Calculated properties

At the hybrid DFT (HSE06) level, a (11-20)-oriented surface of Co2Ni2InSb (P-6m2) (film 6.4 angstroms in thickness) (remark: not the ground state; doubtful: it includes the strain energy of another functional's geometry) shows a surface energy γ of 0.89 J m⁻². At the DFT (r2SCAN) level, RuNi2Al3 (P4/mmm) shows a theoretical band gap of 0.00 eV. According to PET-MAD-S 1.6 (machine-learned potential), a K dopant on a La site (K_La) in MgLa2Rh3Ge4 (P-4m2) (substituted fraction x = 1/8) has a substitutional energy of 2.99 eV. At the HSE03 level, a (001) film of VPd (about 12 Å thick) shows a density of electronic states g(E) within roughly 0.2 eV on either side of the Fermi level of 1.151 states/eV per atom. At the DFT (r2SCAN) level, a neutral Zr-on-Ti antisite (Zr_Ti) in ZrTiAs2Te2 (Imm2) (30-site supercell, all Δμ = 0 relative to the elemental phases) shows a defect formation energy of -0.68 eV. At the PET-OMat-S (machine-learned potential) level, MgPt2Ga (P63/mmc) shows a lowest zone-centre optic mode frequency (negative when imaginary) of 49.14 1/cm. At the DFT-PBEsol level, a (110)-oriented surface of Ba2CaFeO6 (Fm-3m) (film 11.5 angstroms in thickness) shows a work function Φ of 4.99 eV. At the optB86b-vdW level, a neutral O interstitial in Hf8C4N3 (C2/m) (30-atom cell, from the pure elements) (remark: doubtful: it includes the strain energy of another functional's geometry) shows a defect formation energy of -5.41 eV. According to hybrid DFT (HSE06), Cu2CoIrS4 (Pm) (remark: doubtful: it includes the strain energy of another functional's geometry) has a CuIrS2–CuCoS2 mixing energy (P21/m endmembers as reference) of 12.97 meV atom⁻¹. According to hybrid DFT (HSE06), a Nb dopant on a Mg site (Nb_Mg) in rock-salt MgSe (substituted fraction x = 1/16) has a theoretical HOMO-LUMO energy gap ΔEHL of 1.248 eV, a total magnetization of the cell of 3 μ_B and a highest spin magnetic moment among all atomic sites of 2.059 μ_B. According to r2SCAN+rVV10, a freestanding sheet of MoTe2 (P-6m2) (4 monolayers) (remark: doubtful) has an orientationally averaged effective hole mass (harmonic average) of 2.588 m_e. According to hybrid DFT (HSE06), a (110)-oriented surface of HfTiCu (I4mm) (film 4.3 angstroms in thickness) has a density of electronic states g(E) within roughly 0.2 eV on either side of the Fermi level of 0.971 states/eV per atom. According to DFT (LDA), a Ge dopant on an In site (Ge_In) (site 2 of 3) in CoIn6 (P4/mmm) (substituted fraction x = 1/24) has a density of electronic states g(E) within roughly 0.4 eV on either side of the Fermi level of 0.628 states/eV per atom. According to DFT-PBEsol, rutile TiO2 (P42/mnm) has an atomic volume of 10.4 Å^3/atom. Experimentally, it has a volume of 10.39 Å³/atom (300 K, diffraction). According to DFT-PBEsol, a (110)-oriented surface of Fe5WSi4 (P4/mmm) (film 7.7 angstroms in thickness) has an average nearest-neighbor distance of 2.352 angstrom, a separation of the film's two opposite outermost atomic planes of 6.042 angstrom and a shortest interatomic distance d_min of 2.302 angstrom. At the r2SCAN+SOC level, a Nb dopant on a W site (Nb_W) (next to 1 Ge and 9 Si) in W3MoGeSi7 (Imm2) (substituted fraction x = 1/9) (remark: doubtful: it includes the strain energy of another functional's geometry) shows a substitutional energy of -0.53 eV.